DFT results

Q: What does DD-r2SCANH with spin-orbit coupling give for CsYbCl3 in #221?
A: The calculated band gap is 4.13 eV.

Task: estimate the HSE06 result for Na5CuO2(CO3) in #25.
Answer: calculated band gap 3.17 eV

Q: What does HSE06 give for Sr2CaMoO6 in #146?
A: The calculated band gap is 4.19 eV.
In the lab, Sr2CaMoO6 (P21/c) shows a band gap of 2.7 eV (powder, diffuse reflectance).

Task: estimate the r2SCAN+U result for TlFeO2 in #146.
Answer: calculated band gap 2.47 eV

Task: estimate the HSE06 result for SrHgF4 in I41/amd.
Answer: calculated band gap 4.43 eV

Q: What does HSE06 give for CsAuGa in #121?
A: The calculated band gap is 0.56 eV.

Task: estimate the HSE06 result for PbThO3 in #11.
Answer: calculated band gap 3.66 eV

Q: What does r2SCAN give for TaCrP in P-62m?
A: The calculated band gap is 0.00 eV.

Task: estimate the rev-vdW-DF2 result for TlTaS2 in #194.
Answer: calculated band gap 0.00 eV

Q: What does r2SCAN give for LaOI in P4/nmm?
A: The calculated band gap is 3.82 eV.
In the lab, LaOI (P4/nmm) shows an optical gap of 4.82 eV (powder, diffuse reflectance edge).

Q: What does PBE give for TaRh2B2 in #144?
A: The calculated band gap is 0.00 eV.

Q: What does r2SCAN give for Y5Pb3 in P63/mcm?
A: The calculated band gap is 0.00 eV.